Measurements on unstrained AgAlO2 (P63/mmc) find a volume of 11.09 Å³/atom (diffraction). DFT (PBEsol) predicts that delafossite silver aluminium oxide (space group R-3m) ((0001)-plane biaxial strain: +0.5%) has a volume per atom of 11 Å3/atom. rVV10 predicts that tin silicide (SnSi7) (space group P-4m2) has a volume per atom of 22 Å3/atom.